Calculations on trigonal cobalt iodide (CoI2) (space group P-3m1) with rev-vdW-DF2 yield a density of 6.485 g/cm³, a mean distance to the nearest neighbour of 2.652 Å, a lattice constant a of 3.848 Å, a lattice constant c of 6.244 Å and a mean distance from the I site to its 3 nearest neighbours of 2.652 Å. In the lab, CoI2 (P-3m1) shows a density of 5.58 g/cm³ and a = 3.96 Å.
With DFT-PBEsol, we obtain for tetragonal indium aluminum phosphide (In2AlP3) (space group I-4m2) a density of 4.098 g/cm³, a mean distance to the nearest neighbour of 2.461 Å, a lattice constant a of 4.059 Å, a lattice constant c of 17.20 Å and a mean distance from the P site to its 4 nearest neighbours of 2.486 Å.
With DFT-PBE, we obtain for Cu6PtGa (space group P4/mmm) a density of 10.37 g/cm³, a mean distance to the nearest neighbour of 2.615 Å, a lattice constant a of 3.761 Å, a lattice constant c of 7.317 Å and a mean distance from the Cu site to its 12 nearest neighbours of 2.635 Å.
Calculations on Ga3NSb2 (space group Immm) with rev-vdW-DF2 yield a density of 6.439 g/cm³, a mean distance to the nearest neighbour of 2.391 Å, a lattice constant a of 3.107 Å, a lattice constant b of 4.931 Å, a lattice constant c of 15.71 Å and a mean distance from the Ga site to its 2 nearest neighbours of 2.225 Å.
With PBE+D3(BJ), we obtain for WTaS2Se2 (space group P-6m2) a density of 8.425 g/cm³, a mean distance to the nearest neighbour of 2.501 Å, a lattice constant a of 3.291 Å, a lattice constant c of 12.33 Å and a mean distance from the Ta site to its 6 nearest neighbours of 2.464 Å.
With DFT-PBEsol, we obtain for W3Mo (space group C2/m) (Immm order) a density of 17.23 g/cm³ and a mean distance to the nearest neighbour of 2.725 Å.
Calculations on rhombohedral ScB5N6 (space group R32) with PBE+D3(BJ) yield a density of 2.667 g/cm³, a mean distance to the nearest neighbour of 1.508 Å, a lattice constant a of 4.624 Å, a lattice constant c of 18.47 Å and a mean distance from the Sc site to its 3 nearest neighbours of 1.951 Å.
Calculations on trigonal GeSn5 (space group P3m1) with DFT-PBEsol yield a density of 5.652 g/cm³, a mean distance to the nearest neighbour of 2.733 Å, a lattice constant a of 4.517 Å, a lattice constant c of 11.08 Å and a mean distance from the Sn site to its 4 nearest neighbours of 2.781 Å.
Calculations on cubic manganese gallium oxide (MnGa2O4) (space group Fd-3m) (-3% uniaxial strain along [110]) with DFT-PBEsol yield a density of 5.783 g/cm³, a mean distance to the nearest neighbour of 1.993 Å, a shortest distance from Mn to its first shell of neighbours of 2.005 Å, a longest distance from Mn to its first shell of neighbours of 2.011 Å and a mean transverse strain of 0.988 %.
Calculations on hexagonal hafnium selenide (HfSe2) (space group P63/mmc) with PBE+D3(BJ) yield a density of 7.706 g/cm³, a mean distance to the nearest neighbour of 2.685 Å, a lattice constant a of 3.632 Å, a lattice constant c of 12.70 Å and a shortest distance from Hf to another atom of 2.685 Å. As measured, HfSe2 (P-3m1) has a density of 7.46 g/cm³.
With DFT-r2SCAN, we obtain for trigonal hafnium titanium vanadium nitride (HfTiVN3) (space group P-3m1) (P-3m1 order with 33% unlike pairs) a density of 8.881 g/cm³, a mean distance to the nearest neighbour of 2.136 Å, a lattice constant a of 3.064 Å and a lattice constant c of 14.69 Å.
Calculations on InFeO3 (space group R3c) (spins alternating (0001) planes) with DFT (LDA) yield a density of 6.778 g/cm³ and a mean distance to the nearest neighbour of 1.952 Å.
With DFT-PBE, we obtain for orthorhombic intermetallic Ru3Co5 (space group Pmm2) a density of 10.41 g/cm³, a mean distance to the nearest neighbour of 2.505 Å, a lattice constant a of 2.614 Å, a lattice constant b of 4.111 Å, a lattice constant c of 8.874 Å and a mean distance from the Ru site to its 8 nearest neighbours of 2.564 Å.
With DFT-PBEsol, we obtain for monoclinic ordered MgS0.75Te0.25 (space group Cm) a density of 2.678 g/cm³, a mean distance to the nearest neighbour of 2.488 Å, a lattice constant a of 15.09 Å, a lattice constant b of 4.165 Å, a lattice constant c of 7.163 Å and a β of the conventional cell of 117.8 °.
Calculations on trigonal calcium manganese phosphide (CaMn2P2) (space group P-3m1) (spins alternating (11-20) planes) with DFT-PBEsol yield a density of 4.340 g/cm³ and a mean distance to the nearest neighbour of 2.337 Å.
Calculations on trigonal yttrium aluminum indium nitride (Y3AlIn2N6) (space group P31m) with DFT-PBEsol yield a density of 5.394 g/cm³, a mean distance to the nearest neighbour of 2.068 Å, a lattice constant a of 6.290 Å, a lattice constant c of 5.457 Å and a mean distance from the Y site to its 4 nearest neighbours of 2.214 Å.